Crystal	Symmetry	Case	Functional	Remark	Result	observed
RhIn2	I4/mcm	-	r²SCAN	doubtful	density of states N(E) averaged over approximately E_F ± 0.2 eV 0.481 states/eV per atom; shear modulus (VRH average) 48.23 GPa; isotropic Young's modulus in the Voigt–Reuss–Hill (VRH) scheme 125.9 GPa; elastic tensor component C11 189.4 GPa; elastic tensor component C12 37.55 GPa; elastic tensor component C13 76.68 GPa	-
LaLu2In	P4/mmm	-	vdW-DF	-	density of states N(E) averaged over approximately E_F ± 0.2 eV 0.982 states/eV per atom; average v_F 3.059 10⁵ m/s	-
Mg2ZnCdHf2O8	Imm2	-	GGA-PBEsol	without LO-TO splitting	maximum zone-center phonon frequency (no LO-TO splitting) 679 1/cm	-
HfZr3Pt8	Immm	-	GGA-PBEsol	-	enthalpy of formation -0.99 eV atom⁻¹	-
TaNbV2N4	Pmm2	-	MACE-MPA-0 (machine-learned potential)	-	lowest optical-branch frequency at the BZ center (negative for an imaginary mode) 134.9 1/cm	-
K2GeBr4	C2/m	biaxially strained by -1% in the (001) plane	B3PW91	-	computed minimum direct energy gap 3.833 eV	-
Mg2Zn5Se7	R3m	-	HSE	-	computed minimum direct energy gap 2.587 eV	-
Li3Cu2	Fmmm	-	HSEsol	-	volume 14.8 Å3/atom	-
Ba3BPO3	P63/mmc	-	r²SCAN	-	unit-cell parameter a 5.515 Å; lattice parameter c 13.62 Å; volumetric mass density 4.646 g/cc; mean nearest-neighbor separation 2.148 Å	a = 5.502, c = 13.506 Å (diffraction)
BaAg2GeSSe3	P1	-	PET-OMat-S (machine-learned potential)	-	lowest optical-branch frequency at the BZ center (negative for an imaginary mode) 34.99 1/cm	-
YScCSe	P-6m2	-	r²SCAN	-	enthalpy of formation -1.41 eV atom⁻¹	-
Zr4CN2	I4/mmm	-	GGA-PBEsol	-	intrinsic resistivity at 300 K 33.4 μΩ·cm	-
NaGaPH	P3m1	-	RPA@r2SCAN	-	enthalpy of formation -0.45 eV atom⁻¹	-
Rh2PtAl3	P4/mmm	-	PET-OMAD-S (machine-learned potential)	-	enthalpy of formation -1.04 eV atom⁻¹	-
NbSi	Pnma	-	GGA-PBEsol	-	density of states N(E) averaged over approximately E_F ± 0.2 eV 0.556 states/eV per atom; shear modulus (VRH average) 100.9 GPa; isotropic Young's modulus in the Voigt–Reuss–Hill (VRH) scheme 258.9 GPa; Poisson's ratio (Hill) 0.283; longitudinal sound velocity v_l (polycrystalline) 7.091 km s⁻¹; S-wave velocity of the polycrystalline material 3.899 km s⁻¹	-
Al2C	P-3m1	-	r2SCAN-L	-	density of states N(E) averaged over approximately E_F ± 0.2 eV 0.144 states/eV per atom	-
Mn2Co3Al	Cmmm	-	r²SCAN	-	lowest optical-branch frequency at the BZ center (negative for an imaginary mode) 154.0 1/cm	-
BaIr	P63/mmc	-	r²SCAN	-	ρ × λ parallel to the c axis 7.490 10⁻¹⁶ Ω m²	-
Hf4NbWAl6	C2/m	-	MS-PBEl	-	density of states N(E) averaged over approximately E_F ± 0.4 eV 0.593 states/eV per atom	-
Al2Ga3N3O3	Pmm2	-	r²SCAN	doubtful	hole effective mass m_h* harmonically averaged over directions 2.334 m_0	-
A15 Mo3Sn	Pm-3n	-3% biaxial strain parallel to (001), zero out-of-plane strain	CHGNet 0.3.0 (machine-learned potential)	without LO-TO splitting	maximum zone-center phonon frequency (no LO-TO splitting) 217 1/cm	-
TiZnBi	I4/mmm	-	GGA-PBEsol	-	density of states N(E) averaged over approximately E_F ± 0.2 eV 0.650 states/eV per atom; shear modulus (VRH average) 43.34 GPa; isotropic Young's modulus in the Voigt–Reuss–Hill (VRH) scheme 109.1 GPa; elastic tensor component C11 118.5 GPa; elastic tensor component C12 56.42 GPa; elastic tensor component C13 49.31 GPa	-
CsVN2	Fd-3m	-	SevenNet-0 (machine-learned potential)	-	enthalpy of formation -0.80 eV atom⁻¹	-
HfZrMoIr	P4mm	-	r²SCAN	-	volumetric mass density 12.93 g/cc; mean nearest-neighbor separation 2.848 Å; unit-cell parameter a 3.295 Å; lattice parameter c 6.598 Å; ⟨d_NN⟩ (Ir site, 8-fold coordination) 2.856 Å	-